Computed values

Calculations on zinc-blende MnP with r²SCAN yield a largest atomic moment of 3.79 μB, a magnetisation of 1.12 T, a size of the spin polarisation at Fermi level of 100 % and a lead of parallel spins over the best other order of 6 meV per magnetic atom. As measured, MnP (Pnma) has an ordered moment of 1.3 μB (for Mn) and a saturation moment per atom of 0.65 μB (saturation moment per Mn atom).
With r2SCAN+U, we obtain for CuInO3 (R3c) a largest atomic moment of 0.88 μB, a magnetisation of 0.00 T and a lead of parallel spins over the best other order of -176 meV per magnetic atom.
Calculations on alpha-MnTe (P63/mmc) with r2SCAN+rVV10 yield a largest atomic moment of 4.35 μB, a magnetisation of 0.00 T and a lead of parallel spins over the best other order of -163 meV per magnetic atom. In experiments on it, the ordered moment is 5 μB (NiAs type, for Mn).
With r²SCAN, we obtain for hexagonal N₃Nb₂Re (P6̄2m) (remark: the magnetic order is undecided) a largest atomic moment of 0.18 μB, a magnetisation of 0.00 T, a size of the spin polarisation at Fermi level of 0.00 % and a lead of parallel spins over the best other order of -1.8 meV per magnetic atom.